Simulation summary

1. magnesite (MgCO₃): DFT (PBEsol) average volume per atom 9.3 Å3/atom; vs experiment: volume 9.32 Å³/atom (diffraction)
2. Sn₂P (I4₁/amd, tetragonal), ε_biax = +2.25% in the (001) plane: DFT (PBE) near-Fermi-level density of states (DOS, window half-width ≈ 0.2 eV) 0.416 states/eV per atom, elastic strain energy 8.425 meV atom⁻¹, average in-plane stress (σxx + σyy)/2 (tensile > 0) 2.255 GPa
3. SnWO₅ (I4mm, tetragonal), pressurized to 3 GPa: DFT (PBE) a-axis lattice constant 5.309 Å, unit-cell edge length c 9.151 Å, density 4.925 g/cm³, avg. NN distance rNN 1.855 Å, shortest O–neighbor distance in the first coordination shell 1.782 Å, longest O–neighbour distance in the first coordination sphere 1.998 Å
4. Nb₂W₅ (C2/m, monoclinic): MS2 computed E_gap 0.00 eV
5. SnS2 (I-42d): PBE+D3(BJ) bulk elastic modulus 20 GPa; vs experiment: SnS2 (berndtite, P-3m1): bulk modulus 29 GPa (single crystal, isothermal, linear P-V fit to 5 GPa, static compression)
6. Ge₃Si (P3m1, trigonal): LAK computed E_gap 0.76 eV
7. InBi (Pm-3m): DFT (PBE) density 9.047 g/cm³, avg. NN distance rNN 3.380 Å, a-axis lattice constant 3.903 Å, minimum distance from Bi to any other atom 3.380 Å
8. Ru₂Ir₅Co₅ (P3m1, trigonal): DFT (PBEsol) a-axis lattice constant 2.657 Å, unit-cell edge length c 24.72 Å, density 16.02 g/cm³, avg. NN distance rNN 2.526 Å, shortest Co–neighbor distance in the first coordination shell 2.427 Å, longest Co–neighbour distance in the first coordination sphere 2.657 Å
9. AlB2N3 (Cm), +1.2% biaxial strain in the (001) plane: rev-vdW-DF2 mh* (harmonic average over directions) 1.085 m_0, elastic strain energy 4.902 meV atom⁻¹, average in-plane stress (σxx + σyy)/2 (tensile > 0) 7.555 GPa
10. ferroelectric NaNO₂, uniaxial strain ε = +1.6% along [001]: BLYP+D3(BJ) elastic strain energy 0.754 meV atom⁻¹, stress along the uniaxial loading direction (positive for tension) 1.173 GPa
11. NiAgIn4 (I422), +0.5% biaxial strain in the (001) plane: RPBE near-Fermi-level density of states (DOS, window half-width ≈ 0.2 eV) 0.495 states/eV per atom
12. HAlO2, sheet, +2.4% uniaxial strain in its plane, at right angles to a shortest lattice vector, other dimensions held: HSEsol (remark: doubtful: the run may have ended in a false, metastable or unconverged electronic or spin state) VBM depth below vacuum 7.08 eV
13. Cd₃ZnSe₄ (Cm, monoclinic): RPBE+SOC computed smallest valence-to-conduction band gap at the same k-point 0.795 eV
14. Ga₃AsSb₂ (P3m1, trigonal), uniaxial strain ε = +1.2% along [1-100]: PET-MAD-S 1.6 (machine-learned potential) elastic strain energy 1.024 meV atom⁻¹, stress along the uniaxial loading direction (positive for tension) 1.011 GPa
15. Pb₃ZrTi₂O₉ (Pmm2, orthorhombic), ε_biax = +2% in the (001) plane: SevenNet-0+D3(BJ) (machine-learned potential) average volume per atom 13.8 Å3/atom
16. Sr₂Pd₅Cd₅ (P-6m2, hexagonal): PET-OMAD-S (machine-learned potential) (remark: without LO-TO splitting) top zone-centre optical mode 233 1/cm
17. PtCoNi2Ge2Si2 (Pm), -1% biaxial strain in the (010) plane: DFT (PBE) computed E_gap 0.00 eV
18. AgSnAs (P4₂/mmc, tetragonal): DFT (PBE) computed E_gap 0.00 eV
19. Ir₂Se₃Te (P3m1, trigonal): DFT-LDA computed E_gap 0.00 eV
20. ScInO3 (R3c): DFT (PBE) CBM effective mass 0.40 m_0
21. ScAsSe₂Te, 2D form: HSE06+D3(BJ) (remark: doubtful) electron affinity χ 4.04 eV
22. KLaSi₄ (Pmmm, orthorhombic), (100) biaxial strain, ε∥ = +3%, ε⊥ = 0: DFT (PBE) (remark: doubtful) elastic strain energy 10.59 meV atom⁻¹
23. ZrN (P6₃/mmc, hexagonal): DFT (PBEsol) (remark: doubtful: it includes the strain energy of another functional's geometry) energy relative to the rock-salt phase 372.4 meV atom⁻¹
24. La₂YTiO₆ (P3m1, trigonal): SevenNet-l3i5 (machine-learned potential) lowest ω_opt(Γ) (< 0 if imaginary) -107.5 1/cm